{"formula": "Ni₂PtSi₄", "sg": "C2/m, #12", "xc": "r²SCAN", "cell volume per atom [Å^3/atom]": 14}
{"formula": "L12 ScRh₃", "xc": "r2SCAN+rVV10", "cell volume per atom [Å^3/atom]": 15, "expt.": "volume 14.81 Å³/atom (diffraction)"}
{"formula": "Y₈FeNi₇Bi₈", "sg": "F-43m, #216", "xc": "r²SCAN", "cell volume per atom [Å^3/atom]": 23}
{"formula": "ThCoBC", "sg": "P4/nmm, #129", "xc": "r²SCAN", "cell volume per atom [Å^3/atom]": 13}
{"formula": "Ca15Cu16MnO32", "sg": "I4/mmm", "xc": "r2SCAN+U", "cell volume per atom [Å^3/atom]": 12}
{"formula": "CoGaAl", "sg": "Pmmm, #47", "xc": "r²SCAN", "cell volume per atom [Å^3/atom]": 15}
{"formula": "NbMo", "sg": "Cmmm, #65", "xc": "r²SCAN", "cell volume per atom [Å^3/atom]": 17}
{"formula": "La₂Zn₆Ge₃", "sg": "P-62m, #189", "xc": "r²SCAN", "cell volume per atom [Å^3/atom]": 19, "expt.": "volume 19.41 Å³/atom (diffraction)"}
{"formula": "BaBi₃Fe₃TiO₁₂", "sg": "P1, #1", "xc": "r²SCAN", "cell volume per atom [Å^3/atom]": 14}
{"formula": "Cd₈Al₈Sb₇AsTe₈", "sg": "P1, #1", "xc": "HSEsol", "cell volume per atom [Å^3/atom]": 31}
{"formula": "Sc₅S₇", "sg": "P-1, #2", "xc": "r²SCAN", "cell volume per atom [Å^3/atom]": 21}
{"formula": "NaPr(CO3)2", "sg": "Pmc21", "xc": "r²SCAN", "cell volume per atom [Å^3/atom]": 12}
{"formula": "Ba₃P₂O₆", "sg": "R-3m, #166", "case": "ISPIN = 1", "xc": "r²SCAN", "cell volume per atom [Å^3/atom]": 19}
{"formula": "Sr2ZnMoO6", "sg": "I4/m", "xc": "r2SCAN+rVV10", "cell volume per atom [Å^3/atom]": 12, "expt.": "volume 12.46 Å³/atom (diffraction)"}
{"formula": "BaNdInO₄", "sg": "P2₁/c, #14", "xc": "r²SCAN", "cell volume per atom [Å^3/atom]": 16, "expt.": "volume 15.78 Å³/atom (293 K, diffraction)"}
{"formula": "B19 MoIr", "sg": "Pmma, #51", "xc": "revTPSS", "cell volume per atom [Å^3/atom]": 15, "expt.": "volume 14.64 Å³/atom (diffraction)"}
{"formula": "DyPd4Si3", "sg": "P4/mmm", "xc": "r²SCAN", "cell volume per atom [Å^3/atom]": 16}
{"formula": "CrAl₇", "sg": "Fm-3m, #225", "case": "ISPIN = 1", "xc": "r²SCAN", "cell volume per atom [Å^3/atom]": 15}
{"formula": "rock-salt GaN", "sg": "Fm-3m", "xc": "r2SCANh", "cell volume per atom [Å^3/atom]": 9, "expt.": "GaN (P63mc): volume 11.52 Å³/atom (diffraction)"}
{"formula": "RbErHgTe₃", "sg": "Cmcm, #63", "xc": "r²SCAN", "cell volume per atom [Å^3/atom]": 36}
{"formula": "Fe₂BeSi", "sg": "I4/mmm, #139", "xc": "r²SCAN", "cell volume per atom [Å^3/atom]": 10}
{"formula": "CuAlO2", "sg": "I-42d", "xc": "HSE06", "cell volume per atom [Å^3/atom]": 11, "expt.": "CuAlO2 (R-3m): volume 10.04 Å³/atom (diffraction)"}
{"formula": "LuScRu₂", "sg": "Fm-3m, #225", "xc": "PBEsol", "cell volume per atom [Å^3/atom]": 17}
{"formula": "NdMgHg", "sg": "P-62m, #189", "xc": "r²SCAN", "cell volume per atom [Å^3/atom]": 26}
{"formula": "orthorhombic CaMnO₃", "xc": "r²SCAN", "cell volume per atom [Å^3/atom]": 10}
{"formula": "Bi2SbTe", "sg": "R-3m", "xc": "r²SCAN", "cell volume per atom [Å^3/atom]": 33}
{"formula": "Mo₂Ir₂PtB₅", "sg": "Imm2, #44", "xc": "r²SCAN", "cell volume per atom [Å^3/atom]": 11}
{"formula": "Hf₃N₂", "sg": "P6₃mc, #186", "xc": "r²SCAN", "cell volume per atom [Å^3/atom]": 14}
{"formula": "Li₃ZnGa₆", "sg": "R-3m, #166", "xc": "r2SCAN+rVV10", "cell volume per atom [Å^3/atom]": 17}
{"formula": "NbPt₃", "sg": "Pmmn, #59", "xc": "r2SCAN+rVV10", "cell volume per atom [Å^3/atom]": 15, "expt.": "NbPt3 (P21/m): volume 15.35 Å³/atom (diffraction)"}
{"formula": "In₄As₃Te", "sg": "I-42m, #121", "xc": "r2SCAN+rVV10", "cell volume per atom [Å^3/atom]": 31}
{"formula": "YMgHg2", "sg": "Fm-3m", "xc": "r²SCAN", "cell volume per atom [Å^3/atom]": 23}